We ran r2SCAN on Sr4PbSe5 in I4/m and found that its mean electronic relative permittivity is 5.947, its long-wavelength refractive index (mean over directions) is 2.439 and its birefringence (extraordinary less ordinary index) is 0.207. When Mg2Zn3CdO6 in P1 is calculated with PBEsol (remark: doubtful), the mean electronic relative permittivity is 4.525 and the long-wavelength refractive index (mean over directions) is 2.127. When ordered BeTe0.25Se0.75 in Amm2 is calculated with r2SCAN+D3(BJ), the mean electronic relative permittivity is 5.734 and the long-wavelength refractive index (mean over directions) is 2.395. When K2PtSeS in C2/c is calculated with EV93, the mean electronic relative permittivity is 5.175 and the long-wavelength refractive index (mean over directions) is 2.275. We ran PBEsol on NaN3 in R-3m and found that its mean electronic relative permittivity is 2.346, its long-wavelength refractive index (mean over directions) is 1.532 and its birefringence (extraordinary less ordinary index) is 0.428. Experiment gives it an electronic permittivity of 2.2, a refractive index of 1.38 (in the basal plane) and a size of the birefringence of 0.36 (at 589 nm). We ran r2SCAN+D4 on CaAl2Te4 in P4/nbm (+1% (001) biaxial strain) and found that its mean electronic relative permittivity is 6.848 and its long-wavelength refractive index (mean over directions) is 2.617. When FrRbKH3 in C2/m is calculated with r2SCAN, the mean electronic relative permittivity is 2.857 and the long-wavelength refractive index (mean over directions) is 1.690. When ordered LiNbSe1.5Te0.5 in P3m1 is calculated with PBEsol (remark: doubtful), the mean electronic relative permittivity is 14.02 and the long-wavelength refractive index (mean over directions) is 3.744. We ran PBEsol on Na6Al2As3P in Cm (remark: doubtful) and found that its mean electronic relative permittivity is 7.479 and its long-wavelength refractive index (mean over directions) is 2.735. We ran EV93 on Cs2MgI2Cl2 in I4/mmm and found that its mean electronic relative permittivity is 2.963, its long-wavelength refractive index (mean over directions) is 1.721 and its birefringence (extraordinary less ordinary index) is 0.013. When Ca2SnGeSe4 in P2/m (-2.25% biaxial strain in the (001) plane) is calculated with AK13, the mean electronic relative permittivity is 8.367 and the long-wavelength refractive index (mean over directions) is 2.893. We ran LDA on BeMg3S4 in P-43m and found that its mean electronic relative permittivity is 4.530, its long-wavelength refractive index (mean over directions) is 2.128 and its birefringence (extraordinary less ordinary index) is 0.000. We ran r2SCAN on CuAg2C3N3SeS2 in Cm and found that its mean electronic relative permittivity is 3.744 and its long-wavelength refractive index (mean over directions) is 1.935. When Be3Zn2S5 in R3m is calculated with r2SCAN+D3(BJ)-ATM, the mean electronic relative permittivity is 5.134, the long-wavelength refractive index (mean over directions) is 2.266 and the birefringence (extraordinary less ordinary index) is 0.022. We ran BLYP on CdGa2Te4 in P-42m (remark: doubtful) and found that its mean electronic relative permittivity is 10.21 and its long-wavelength refractive index (mean over directions) is 3.196. Experiment gives CdGa2Te4 (I-4) a refractive index of 3 (spectroscopic ellipsometry). When Zn3AsClI2 in Pm is calculated with r2SCAN, the mean electronic relative permittivity is 5.158 and the long-wavelength refractive index (mean over directions) is 2.271. When Ba3Ta2O8 in R-3m is calculated with PBEsol, the mean electronic relative permittivity is 3.776, the long-wavelength refractive index (mean over directions) is 1.943 and the birefringence (extraordinary less ordinary index) is 0.036. We ran r2SCAN+D3(BJ) on AgScGeO4 in I-4 (cell parameters taken from AgAlGeO4) and found that its mean electronic relative permittivity is 3.477, its long-wavelength refractive index (mean over directions) is 1.865 and its birefringence (extraordinary less ordinary index) is -0.047. We ran AK13 on wolframite-type ScTaO4 and found that its mean electronic relative permittivity is 4.633 and its long-wavelength refractive index (mean over directions) is 2.152. We ran PBEsol on ordered Mg0.5Cd0.5I in P63/mmc and found that its mean electronic relative permittivity is 5.107 and its long-wavelength refractive index (mean over directions) is 2.260. We ran r2SCAN+D3(BJ)-ATM on Ac2NOCl in P3m1 and found that its mean electronic relative permittivity is 4.505, its long-wavelength refractive index (mean over directions) is 2.123 and its birefringence (extraordinary less ordinary index) is -0.063. When Cs2MgI2Br2 in I4/mmm is calculated with r2SCAN+D3(BJ)-ATM, the mean electronic relative permittivity is 3.105, the long-wavelength refractive index (mean over directions) is 1.762 and the birefringence (extraordinary less ordinary index) is 0.007. We ran SG4 on Na3AgBr3I in Pm-3m and found that its mean electronic relative permittivity is 3.872, its long-wavelength refractive index (mean over directions) is 1.968 and its birefringence (extraordinary less ordinary index) is 0.000. When CdZn3SeTe3 in Amm2 (+0.5% biaxial strain in the (010) plane) is calculated with PBEsol (remark: doubtful), the mean electronic relative permittivity is 8.841 and the long-wavelength refractive index (mean over directions) is 2.973. We ran r2SCAN+D4 on ordered Fr3SI0.5Br0.5 in P-6m2 and found that its mean electronic relative permittivity is 3.139 and its long-wavelength refractive index (mean over directions) is 1.772. When Ga3AlP2As2 in P3m1 (+1.6% uniaxial strain along [1-100]) is calculated with r2SCAN+D3(BJ)-ATM (remark: doubtful), the mean electronic relative permittivity is 9.546 and the long-wavelength refractive index (mean over directions) is 3.090. When GaPOSe2S in P1 is calculated with r2SCAN, the mean electronic relative permittivity is 4.987 and the long-wavelength refractive index (mean over directions) is 2.233. When Li4TiSnO6 in C2/m is calculated with r2SCAN+D3(BJ)-ATM, the mean electronic relative permittivity is 3.930 and the long-wavelength refractive index (mean over directions) is 1.982. When ordered Cs0.5Rb0.5LiZnO2 in C222 is calculated with r2SCAN+D3(BJ)-ATM, the mean electronic relative permittivity is 3.424 and the long-wavelength refractive index (mean over directions) is 1.851. When ZnAlAsS in R3m (+1% (10-10) biaxial strain) is calculated with PBEsol (remark: doubtful), the mean electronic relative permittivity is 7.785 and the long-wavelength refractive index (mean over directions) is 2.790. When Sr3CaO4 in Cmmm is calculated with r2SCAN, the mean electronic relative permittivity is 3.529 and the long-wavelength refractive index (mean over directions) is 1.879. When Bi2InS4Cl in C2/m is calculated with PBEsol, the mean electronic relative permittivity is 11.05 and the long-wavelength refractive index (mean over directions) is 3.324.